DFT results

rock-salt barium monoselenide in Fm-3m, at 1.5 GPa by vdW-DF2 => volume 37.9 Å^3/atom; vs experiment: BaSe (Fm-3m) at ambient pressure: volume = 35.94 Å³/atom (diffraction)
AlInN2 in Pmc2_1, (001) in-plane biaxial strain of +1.6% by PET-OMat-S (machine-learned potential) => volume 13.4 Å^3/atom
Ge8SSe7 in Pm by rev-vdW-DF2 => volume 23.3 Å^3/atom
PdTi7Si8 in Pm by MACE-MPA-0 (machine-learned potential) => volume 14.7 Å^3/atom
Zn3GeO4 in Cm, at 8 GPa by GGA-PBE => volume 12.2 Å^3/atom
Ni2GeSi in Pmc2_1, uniaxial strain ∥ [010]: -0.5% by PET-OMat-S (machine-learned potential) => volume 12.9 Å^3/atom
Hf2BiKO6 in Pmm2, at 2.5 GPa by GGA-PBEsol => volume 13.8 Å^3/atom
TaLi5S5 in C2/m by MACE-MPA-0 (machine-learned potential) => volume 18.5 Å^3/atom
Co3Fe in P4/mmm by EAM (force field) => volume 11.2 Å^3/atom
Al3NPAs in P3m1 by r2SCAN+D4 => volume 17.4 Å^3/atom
AlGaCu2O4 in Pc by SevenNet-0 (machine-learned potential) => volume 11.9 Å^3/atom
La5Sb3 in P6_3/mcm by GGA-PBE => volume 33.0 Å^3/atom
chalcopyrite copper aluminum selenide in I-42d, (001) in-plane biaxial strain of +3% by PET-OMAD-S (machine-learned potential) => volume 21.7 Å^3/atom; vs experiment: unstrained CuAlSe2 (I-42d): volume = 21.54 Å³/atom (diffraction)
GeC3 in P-4m2 by GGA-PBEsol => volume 8.6 Å^3/atom
Mo3LiS6 in P-3m1, at 1.5 GPa by GFN1-xTB (tight binding) => volume 15.8 Å^3/atom
NbTaLi2O6 in C2, (001) in-plane biaxial strain of +0.75% by SevenNet-0 (machine-learned potential) => volume 12.7 Å^3/atom